r2SCAN predicts that RuCa₂O₄ in Pbca, #61 has an E_f of -2.38 eV per atom.

r2SCAN gives AuTi7(CO3)16 in P-1 an E_f of -1.82 eV per atom.

r²SCAN+rVV10 gives Sn₃Rb in P6₃/mmc, #194 an E_f of -0.16 eV per atom.

r2SCAN gives CuPtNi₂ in P4/mmm, #123 an E_f of -0.07 eV per atom.

r2SCAN predicts that Ti₂HfN in Cmmm, #65 has an E_f of -1.12 eV per atom.

r²SCANh gives MoW₁₁Zn₁₂O₄₈ in C2, #5 an E_f of -2.12 eV per atom.

r2SCAN gives Na2AuBi in Cmcm an E_f of -0.46 eV per atom.

r2SCAN gives Mo₂BC in Cmcm, #63 an E_f of -0.28 eV per atom.

r2SCAN gives Ga₃ZnNd in I4̄m2, #119 an E_f of -0.54 eV per atom.

r2SCAN gives InY₃O₆ in R3̄, #148 an E_f of -3.36 eV per atom.

HSE06 predicts that SnHg₇Cs₁₆I₈Br₂₄ in Cm, #8 has an E_f of -1.36 eV per atom.

HSE06+D3 predicts that BiAsSe3 in Pnma has an E_f of -0.24 eV per atom.

r2SCAN gives Ga₂MgO₄ in P4₁22, #91 an E_f of -2.39 eV per atom.

r²SCAN+rVV10 predicts that cinnabar-type HgTe has an E_f of -0.15 eV per atom. Experimentally, HgTe (F-43m) has a formation enthalpy of -7.6 kcal/mol (298 K).

r2SCAN predicts that Y2CTe in P63/mmc has an E_f of -1.09 eV per atom.

r²SCANh gives Sn₁₂CdBa₇O₃₂ in Cm, #8 an E_f of -2.18 eV per atom.

r2SCAN gives TiLa₂N₃ in Immm, #71 an E_f of -1.55 eV per atom.

r²SCANh gives Sn₃Ba₂O₈ in C2/m, #12 an E_f of -2.27 eV per atom.

r2SCAN gives NbAs in I4₁md, #109 an E_f of -0.80 eV per atom.

r2SCAN predicts that SnCu₂Pt₅ in Pbam, #55 has an E_f of -0.26 eV per atom.

HSEsol predicts that Ti₄ZrPb₅O₁₅ in Cmm2, #35 has an E_f of -2.48 eV per atom.

r2SCAN predicts that SnAc₂I₂ in R3̄m, #166 has an E_f of -1.44 eV per atom.

HSE06 gives WNbLiO₆ in P4̄2₁m, #113 an E_f of -2.41 eV per atom.

r2SCAN predicts that Ir₂MgY₂ in P4/mbm, #127 has an E_f of -0.68 eV per atom.

r2SCAN predicts that sulfospurrite (Ca₅Si₂O₁₂S) has an E_f of -3.04 eV per atom.

vdW-DF3-opt2 gives ZrS₃ in P2₁/m, #11 an E_f of -1.34 eV per atom. Measurements on it find a formation enthalpy of -619.8 kJ/mol (powder, assessed value from Chemical Thermodynamics of Zirconium).

HSE06 gives BaSr2O3 in P-3m1 an E_f of -2.67 eV per atom.

r2SCAN predicts that OsMo₂B₂ in Pnnm, #58 has an E_f of -0.37 eV per atom.

r2SCAN gives YMgAg in P-62m an E_f of -0.29 eV per atom.

r²SCANh predicts that Zr₇Sr₂O₁₆ in R3̄, #148 has an E_f of -3.72 eV per atom.

r2SCAN predicts that CdZnSi2Sb4 in I-4 has an E_f of 0.00 eV per atom.

r²SCAN+rVV10 gives Bi₂AgY in P4/nmm, #129 an E_f of -0.54 eV per atom.